PBEsol predicts that Al2RuTi in #216 (remark: without LO-TO splitting) has a highest-frequency Γ mode without LO–TO splitting of 380 cm⁻¹.

r2SCAN predicts that Si5C3Ge2 in #119 (+1.6% (001) biaxial strain, out-of-plane dimension fixed) (remark: without LO-TO splitting) has a highest-frequency Γ mode without LO–TO splitting of 699 cm⁻¹.

r2SCAN predicts that ordered Ca2Al0.5Ga1.5O5 in #42 (remark: without LO-TO splitting) has a highest-frequency Γ mode without LO–TO splitting of 795 cm⁻¹.

PET-OMat-S+D3(BJ) (machine-learned potential) predicts that arsenic trioxide in #62 (remark: without LO-TO splitting) has a highest-frequency Γ mode without LO–TO splitting of 673 cm⁻¹. When As2O3 (P21/c) is measured, the highest zone-centre phonon is 814 cm⁻¹ (Raman).

AM05 gives ordered Na0.5Li0.5BeBi in #164 (remark: without LO-TO splitting) a highest-frequency Γ mode without LO–TO splitting of 437 cm⁻¹.

MACE-MPA-0 (machine-learned potential) gives CdGa2GeAs4 in I-42m (on the lattice of CdGa2SnAs4) (remark: without LO-TO splitting) a highest-frequency Γ mode without LO–TO splitting of 213 cm⁻¹.

PBEsol predicts that Pd2La2PSbO2 in #99 (remark: without LO-TO splitting) has a highest-frequency Γ mode without LO–TO splitting of 381 cm⁻¹.

PBEsol gives lead metastannate in #160 (remark: without LO-TO splitting) a highest-frequency Γ mode without LO–TO splitting of 638 cm⁻¹.

PBEsol predicts that CaS2 in I4/mcm (remark: without LO-TO splitting) has a highest-frequency Γ mode without LO–TO splitting of 481 cm⁻¹.

HSE06 gives PdTa2 in #139 (remark: without LO-TO splitting) a highest-frequency Γ mode without LO–TO splitting of 172 cm⁻¹.

PBEsol gives ZnAgPt2 in #123 (remark: without LO-TO splitting) a highest-frequency Γ mode without LO–TO splitting of 223 cm⁻¹.

PET-OMat-S (machine-learned potential) gives GaV4GeC2 in #187 (remark: without LO-TO splitting) a highest-frequency Γ mode without LO–TO splitting of 671 cm⁻¹.

PBEsol predicts that ordered Cd0.25Zn0.75Se0.5Te0.5 in #160 (uniaxial [11-20] strain of +1.5%) (remark: without LO-TO splitting) has a highest-frequency Γ mode without LO–TO splitting of 221 cm⁻¹.

r²SCAN+D3(BJ)-ATM gives Th2NAsO in #156 (+1.5% (0001) biaxial strain, out-of-plane dimension fixed) (remark: without LO-TO splitting) a highest-frequency Γ mode without LO–TO splitting of 489 cm⁻¹.

PBEsol predicts that cooperite (platinum(II) sulfide) (remark: without LO-TO splitting) has a highest-frequency Γ mode without LO–TO splitting of 475 cm⁻¹.

PBEsol gives tin sesquioxide in #14 (-2.25% (001) biaxial strain, out-of-plane dimension fixed) (remark: without LO-TO splitting) a highest-frequency Γ mode without LO–TO splitting of 659 cm⁻¹.